Simulation summary

| formula | symmetry | theory | result | experimental value |
|---|---|---|---|---|
| monoclinic Ca2NpO5 | C2/c | r2SCAN shifted to the HSE06 gap | direct absorption onset at α = 1 μm⁻¹ 4.84 eV; calculated absorption onset energy minus bandgap 1.01 eV; direct absorption onset at α = 10 μm⁻¹ 5.07 eV; α_dir(589 nm) 0.00 per μm; ideal PCE at 0.5 μm absorber thickness (direct transitions only) 0.0 % | - |
| tetragonal Hf2TiFe3 | P4/mmm | DFT-r2SCAN | electric field gradient Vzz at Hf -0.42 ×10²¹ V/m²; η of the EFG at Hf 0.00; unsigned quadrupole coupling constant (QCC) of Hf 34.2 MHz; position of the highest-frequency peak in the hafnium NQR spectrum 7.33 MHz; electric field gradient Vzz at Ti 0.07 ×10²¹ V/m²; η of the EFG at Ti 0.00 | - |
| monoclinic ordered SrSe0.75S0.25 | P2/c | r2SCAN+rVV10 | C11 88.8 GPa; C12 24.1 GPa; C13 32.5 GPa; C22 88.8 GPa; C23 32.6 GPa; C33 80.3 GPa | - |
| rhombohedral Na2Ti(OH)6 | R-3 | r2SCAN+rVV10 | Ti 3d electron count per atom (filled states) 1.9; Ti 3d-band center vs. VBM (occupied states) -2.92 eV; O 2p electron count per atom (filled states) 5.0; O 2p-band center vs. VBM (occupied states) -2.19 eV; H 1s electron count per atom (filled states) 0.3; H 1s-band center vs. VBM (occupied states) -5.03 eV | - |
| SrRhGa6 | P4/mmm | DFT-r2SCAN | CIELAB lightness L* 81; CIELAB red-green coordinate a* 3; yellowness (b*) 5; chroma C* 5 | - |
| monoclinic Cd2Ge3O8 | C2/m | DFT-r2SCAN | me* (DOS) 0.27 m₀; 300 K effective density of conduction-band states NC 3.4e+18 cm^-3; gap to the next-higher conduction band 3.83 eV; hole effective mass 2.2 m₀; valence-band density-of-states effective mass 3.7 m₀; effective density of states for holes at room temperature 1.8e+20 cm^-3 | - |
| tetragonal NiPt12Cu3 | P4/mmm | DFT-r2SCAN | average Bader volume of Ni 9.8 Å3; average Bader volume of Pt 15.9 Å3; average Bader volume of Cu 9.9 Å3 | - |
| BaSnO3 | P21/c | DFT-r2SCAN | cell volume per atom 15 Å³/atom | BaSnO3 (Pm-3m): volume 13.87 Å³/atom (diffraction) |
| C30H37NO6 | P1 | r2SCAN+rVV10 | me* (DOS) 12 m₀; 300 K effective density of conduction-band states NC 1e+21 cm^-3; gap to the next-higher conduction band 0.05 eV; valence-band density-of-states effective mass 23 m₀; effective density of states for holes at room temperature 2.7e+21 cm^-3; energy offset between the first and second valence bands 0.84 eV | - |
| monoclinic Be3(AsO4)2 | C2/c | DFT-r2SCAN | electron effective mass at 17° from [101] 0.53 m₀; me*[010] 0.56 m₀; electron effective mass at 15° from [10−1] 0.62 m₀ | - |
| tetragonal Sc5Co2Te | I4/mcm | DFT-r2SCAN | electric field gradient Vzz at Co -3.91 ×10²¹ V/m²; η of the EFG at Co 0.79; unsigned quadrupole coupling constant (QCC) of Co 39.7 MHz; position of the highest-frequency peak in the cobalt NQR spectrum 7.94 MHz; electric field gradient Vzz at Te 7.73 ×10²¹ V/m²; η of the EFG at Te 0.00 | - |
| orthorhombic SrGdCuTe3 | Cmcm | r2SCAN+rVV10 | electron m* (∥ a) 0.27 m₀; me*[010] 1.0 m₀; me* along c 2.2 m₀ | - |
| Ti3MoIr | Cmcm | DFT-r2SCAN | nearest-neighbour Ti–Ir distance 2.64 Å; nearest-neighbour Ti–Mo distance 2.64 Å | - |
| orthorhombic CaGeBi | Cmcm | r2SCAN+rVV10 | volume-specific absorption cross-section σ_abs/V of a small sphere in H₂O (400–700 nm) 19 μm²/μm³; volume-specific absorption cross-section σ_abs/V of a small sphere in H₂O (700–1350 nm) 5.1 μm²/μm³ | - |
| trigonal TlSrMn2Br8 | P-3 | r2SCAN+U+rVV10 | N(EF) with SOC 0.68 per eV per atom | - |
| orthorhombic Mn3Ni | Pmmn | DFT-r2SCAN | magnetic moment 0.0 μ_B/atom | - |